Computed values

We ran r2SCAN on BiCsLi2 (space group Pmmn) and found that its maximum zone-centre vibrational frequency of the computational cell is 378.0 1/cm. We ran PBEsol on SiTa (space group I41/amd) and found that its enthalpy of formation is -0.25 eV per atom. We ran PBEsol on LiO (space group P42/mmc) (on the lattice of AgO) and found that its mean NN distance is 2.117 Å and its mean distance between the lithium site and the 4 closest atoms is 2.117 Å. We ran PBEsol on Cd3SeTe3Zn (space group R3m) (ε_biax = -0.75% in the (10-10) plane) and found that its energy difference ΔE with respect to the unstrained lattice is 0.776 meV/atom and its mean biaxial stress (tension positive) is -0.536 GPa. When HgS4Te2Zn5 (space group R3) ([11-20]–[0001] shear strain: +3%) is calculated with SCAN0, the computed direct band gap is 2.313 eV. We ran PBEsol on CoFePt2 (space group I-4m2) (remark: not the ground state) and found that its volume per atom is 13.1 Å^3/atom. We ran PBEsol on CrF6Pb (space group R-3) and found that its θD from elastic constants is 186.6 K. When Ga5InSe3Te3 (space group Cm) (under uniaxial strain of +1% in the [010] direction) is calculated with r2SCAN+D3(BJ), the cell parameter a is 17.08 Å, the cell parameter along the b axis is 4.006 Å, the cell parameter along the c axis is 10.36 Å, the ρ_calc is 5.232 g cm⁻³, the mean NN distance is 2.512 Å and the shortest In–X distance (X in the first shell) is 2.606 Å. When GaRuZn2 (space group P63/mmc) is calculated with PBEsol, the volume per atom is 15.0 Å^3/atom. When Ti2V2Ir (space group I4/mmm) is calculated with HSE06, the volume per atom is 14.3 Å^3/atom. When Pt2Ta (space group Immm) is calculated with HSE06, the volume per atom is 15.7 Å^3/atom. In experiments on Pt2Ta (Cmcm), the volume is 15.90 Å³/atom (diffraction). We ran PET-MAD-S 1.6 (machine-learned potential) on LiHg2TlSe2S2 (space group C2) and found that its compression modulus is 40 GPa. We ran PBEsol on Cs2N2Te (space group R-3m) and found that its volume per atom is 34.1 Å^3/atom. When tetragonal PtS (ε_biax = -3% in the (100) plane) is calculated with M11, the computed band gap is 6.10 eV. Measurements on unstrained PtS (tetragonal, B17, P42/mmc) find an optical gap of 0.8 eV (polycrystal). We ran LMBJ on Ag2BiSbSe4 (space group P2/m) and found that its me* is 0.21 m₀. We ran PET-MAD-S 1.6 (machine-learned potential) on HfO4Zr (space group I41/a) and found that its volume per atom is 11.2 Å^3/atom.